Calculated properties

SrMnSeO6 (space group P312, #149) was studied in GGA-PBEsol, where its V/N equals 12.5 Å³/atom.

Within GGA-PBEsol, Ni2Pd8Ga (space group C2/m, #12) (NM calculation) is found to have a DOS near E_F (about ±0.4 eV) of 1.523 states/eV per atom and a ΔE relative to the ferromagnetic (FM) start of 56.61 meV per Ni atom.

Within r²SCAN, SnGe6Se3Te4 (space group R3m, #160) (under biaxial strain of +1.5% in the (0001) plane) (remark: doubtful) is found to have an electron band mass of 0.19 m0.

Within PET-OMat-S (machine-learned potential), Nb5WSi4 (space group P4/mmm, #123) is found to have an E_f of -0.22 eV per atom.

Within r²SCAN, HgZn4S2Te3 (space group Cm) (-2.25% biaxial strain in the (001) plane, other dimensions held) is found to have a theoretical lowest direct band-gap energy E_dir of 1.098 eV.

In the lab, Ba2DyBiO6 (Fm-3m) at ambient pressure shows a volume of 15.81 Å³/atom (diffraction). Within PET-OMat-S (machine-learned potential), Ba2DyBiO6 (space group Fm-3m, #225) (at 4 GPa) is found to have a V/N of 16.0 Å³/atom.

Within PET-MAD-S 1.6 (machine-learned potential), Sc7Ge2Te2 (space group Imm2, #44) ([001] axis strained by +1.5%, remaining dimensions unchanged) is found to have an E_strained − E_unstrained of 1.782 meV/atom and a uniaxial normal stress (compression negative) of 1.665 GPa.

C3H6Se (space group P21/c, #14) was studied in rVV10, where its E_f equals -0.10 eV per atom.